DFT results

r2SCAN predicts that NbPdPt6 (Fmmm, orthorhombic) has a ρ × λ (worst axis) of 19.0 ×10⁻¹⁶ Ω m². r2SCAN+rVV10 predicts that C13H7Cl2FO2 (P21, monoclinic) has an avg. Bader charge (C) of 0.22 e, an avg. Bader charge (H) of 0.10 e, an avg. Bader charge (O) of -1.20 e, an avg. Bader charge (Cl) of -0.24 e and an avg. Bader charge (F) of -0.68 e. r2SCAN+U gives NiGa2GeO6 (C2/c) a number of electrons in occupied 3d states per Ni atom of 8.2, a Ni 3d-band center vs. VBM (occupied states) of -2.22 eV, a number of electrons in occupied 4s states per Ga atom of 0.5, a Ga 4s-band center vs. VBM (occupied states) of -6.39 eV, a number of electrons in occupied 4p states per Ga atom of 0.8 and a Ga 4p-band center vs. VBM (occupied states) of -4.26 eV. r2SCAN predicts that SrAgGa2 (Cmcm) has a g(E_F) of 0.34 per eV per atom. r2SCAN gives WFe5 (P4/mmm, tetragonal) a ρ × λ (worst axis) of 11.2 ×10⁻¹⁶ Ω m² and a spin polarization of the current of 20 %. r2SCAN+U gives CaTi2O4 (I41/a, tetragonal) a ∂E_g/∂p of -5.9 meV/GPa, a computed band gap volume deformation potential of 0.87 eV, a computed dE_g^dir/d ln V of 1.10 eV, a d ln M/d ln V of 0.38 and an incompressibility K of 147 GPa. r2SCAN shifted to the HSE06 gap gives LiScNiSn (F-43m) a direct optical absorption coefficient α at λ = 589 nm of 41 per μm and an ideal solar conversion efficiency of a 0.5 micron thick PV cell without phonon-assisted absorption of 13.1 %. r2SCAN+U gives MgMnSnO4 (Imma, orthorhombic) an electron band mass of 0.33 m0. r2SCAN+rVV10 gives C8H5CuN7O2 (P-1, triclinic) a total magnetic moment per atom of 0.04 μB per atom. r2SCAN+rVV10 gives KTlAg2Br6 (R3, rhombohedral) a NN Tl–Br separation of 2.78 angstrom, a NN Ag–Br separation of 2.81 angstrom and a NN K–Br separation of 3.14 angstrom. r2SCAN predicts that SrLaPd2P2 (P-3m1, trigonal) has a volume-normalized absorption cross section of a small nanosphere in water (400–700 nm) of 18 μm²/μm³ and a volume-normalized absorption cross section of a small nanosphere in water (700–1350 nm) of 8.2 μm²/μm³. r2SCAN gives Ca4SnS5 (I4/mmm, tetragonal) a hull distance of 28 meV/atom, an atomization energy per atom of 4.68 eV atom⁻¹, a ρ of 3.11 g/cm³ and a formation enthalpy with spin-orbit coupling of -2.036 eV atom⁻¹. r2SCAN+U gives BaUMoO6 (C2/c, monoclinic) a Mo quadrupolar coupling magnitude of 5.27 MHz and a highest Mo NQR frequency of 1.58 MHz. r2SCAN predicts that HfTiCN (R3m, rhombohedral) has an interband part of Im ε(ω) at a photon energy of 3 eV of 8.8 and an interband part of Im ε(ω) at a photon energy of 5 eV of 10. r2SCAN shifted to the HSE06 gap gives LiMg6ScO8 (P4/mmm) a static refractive index n(0) of 1.74, a clamped-ion dielectric permittivity ε(∞) of 3.04, a n(589 nm) of 1.76, a static electronic birefringence of 0.010, a birefringence (λ = 589 nm) of 0.012 and a V-number of 58. r2SCAN+rVV10 gives Rb2Sc2Sb2O (I4/mmm, tetragonal) a heat of formation of -1.54 eV atom⁻¹. r2SCAN+U gives LaZnNiFeO6 (Cm, monoclinic) a total magnetic moment per atom of 0.50 μB per atom. r2SCAN gives CeIr2P2 (P4/nmm, tetragonal) a heat of formation of -1.15 eV atom⁻¹. r2SCAN gives RhPtBi2 (P-3m1, trigonal) (remark: metallic, and in good metals electrons carry most of the heat) a B/G of 3.25, a longitudinal wave speed c_L of 3.54 km/s, a transverse acoustic velocity of 1.66 km/s, a mean sound velocity v_m of 1.86 km/s, a Θ_D of 198 K and a minimum lattice thermal conductivity κ_min of 0.49 W m-1 K-1. r2SCAN+rVV10 predicts that C3H7NO4 (Pna21) has a number of electrons in occupied 2p states per N atom of 2.1 and a N 2p-band center vs. VBM (occupied states) of -7.29 eV. r2SCAN+rVV10 gives Pt2Bi3 (R-3c, rhombohedral) an interband part of Im ε(ω) at a photon energy of 0.5 eV of 93, an interband part of Im ε(ω) at a photon energy of 0.75 eV of 73, an interband part of Im ε(ω) at a photon energy of 1 eV of 56, an interband part of Im ε(ω) at a photon energy of 1.25 eV of 42, an interband part of Im ε(ω) at a photon energy of 1.5 eV of 38 and an interband part of Im ε(ω) at a photon energy of 2 eV of 23. r2SCAN+rVV10 predicts that Y4SiTe3 (Cmmm, orthorhombic) has a dip position in the reflection spectrum of 440 nm and a dip reflectivity R_dip of 26 %. r2SCAN gives CaLa2NiPt8 (R-3m) a J_s of 0.050 T and a spin polarisation at the Fermi level of -14 %. r2SCAN gives NbPdP2 (Pnma) a real part of the dielectric function at 633 nm of 3.1 and an ε_2 at 633 nm of 20. HSE06 predicts that Li3Cr2VO6 (C2/m) has a magnitude of the largest Cr magnetic moment within atomic spheres of 2.44 Bohr magnetons and a magnitude of the largest V magnetic moment within atomic spheres of 1.51 Bohr magnetons. r2SCAN predicts that Ag3AuIn2 (Cmmm) has a real part of the dielectric function at 633 nm of -23 and an ε_2 at 633 nm of 13. r2SCAN+rVV10 predicts that Sc(NH3)(NH2)F2 (P21/c, monoclinic) has a m*_DOS,h of 9.4 m0, an effective density of states in the valence band at 300 K of 7.2e+20 cm⁻³ and a splitting of the top two valence bands of 0.00 eV. r2SCAN+rVV10 gives CsRbYb2Bi2 (P4mm, tetragonal) an electron band mass of 0.46 m0. As measured, Ba3Zr2S7 (P42/mnm) has a band gap of 1.28 eV (single crystal, 295 K, photoluminescence peak). r2SCAN with spin–orbit coupling predicts that Ba3Zr2S7 (I4/mmm, tetragonal) has an electronic band gap at the r2SCAN+SOC level of 0.79 eV. r2SCAN predicts that RbBeMnS3 (Cmcm, orthorhombic) has a m*_h,∥c of 0.63 m0 and an a-axis hole mass m_h,a of 1.5 m0. r2SCAN predicts that La2Pd3AuSi4 (P-4m2) has a bulk elastic modulus of 128 GPa. HSE06 predicts that K3CdF7 (Cm, monoclinic) has a magnitude of the largest F magnetic moment within atomic spheres of 0.49 Bohr magnetons.